According to DFT (PBE), ZnO (P63mc, #186) has a B_0 of 129 GPa. Measurements on ZnO (wurtzite, P63mc) find a bulk modulus of 142.4 GPa. According to DFT (PBEsol), Mg2CaSb2 (P-3m1, #164) (+1.5% biaxial strain parallel to (0001), zero out-of-plane strain) (remark: without LO-TO splitting) has a top zone-centre optical mode of 238 1/cm. According to SevenNet-0+D3(BJ) (machine-learned potential), rutile HfO2 ([110] axis strained uniaxially by +2%) has a strain energy per atom of 5.418 meV atom⁻¹ and an axial stress under uniaxial loading (tensile positive) of 6.821 GPa. At the DFT (PBE) level, NaLiTaNbO6 (C2) (+2% biaxial strain in the (100) plane) shows a strain energy per atom of 4.219 meV atom⁻¹ and an average in-plane stress (σ_xx + σ_yy)/2 (tensile > 0) of 2.769 GPa. At the r²SCAN+rVV10 level, MoWS4 (P-6m2, #187) shows a calculated band gap of 1.0 eV. Experimentally, MoWS4 (alloy, P63/mmc) has a band gap of 1.4 eV (photoluminescence at ambient conditions). According to DFT (PBEsol), Sc2InAlN4 (C2/m) (+1.6% uniaxial strain along [100]) has a V/N of 11 Å3/atom. At the BLYP level, NbVCO (R3m, #160) (remark: doubtful: it includes the strain energy of another functional's geometry) shows a formation energy per atom of -1.2 eV atom⁻¹. According to DFT-LDA, ScLaO3 (P3m1, #156) (at a pressure of 3 GPa) has a calculated lowest direct band-gap energy E_dir of 3.768 eV. As measured, ScLaO3 (Pnma) at ambient pressure has a band gap of 6.0 eV (onset of optical conductivity).